First-principles data

Cr2SiO4 (Fddd)
functional: HSE06
calculated Eg: 3.94 eV

Zn3In2Te6 (R3)
functional: HSE06
calculated Eg: 1.57 eV

Cd2ZnS3 (Cmc21)
functional: r2SCAN
calculated Eg: 1.91 eV

Ge4Se3S (P-1)
functional: HSE06
calculated Eg: 1.45 eV
measured: GeS0.25Se0.75 (alloy, Pnma): band gap 1.27 eV (nanostructure, diffuse reflectance)

Mg3V2O8 (magnesium orthovanadate) (Cmce)
functional: HSE06
calculated Eg: 4.96 eV
measured: optical gap 3.85 eV (fundamental absorption boundary, optical absorption)

melilite-type Sr2MnSi2O7
functional: HSE06
calculated Eg: 4.27 eV

Ga2AlAsS3 (Cm)
functional: HSE06
calculated Eg: 1.88 eV

CaAcZn2 (Fm-3m)
functional: r2SCAN
calculated Eg: 0.00 eV

chalcopyrite silver gallium telluride
functional: r2SCAN0
calculated Eg: 2.14 eV
measured: band gap 1.31 eV (chalcopyrite, 300 K, direct)

BaLaMgRuO6 (R3)
functional: HSE06
calculated Eg: 2.45 eV

Ba3Sb2O6 (P-1)
functional: G0W0 with spin-orbit coupling
calculated Eg: 4.69 eV

Mg2FeO2(BO3) (Pbam)
functional: HSE06
calculated Eg: 3.41 eV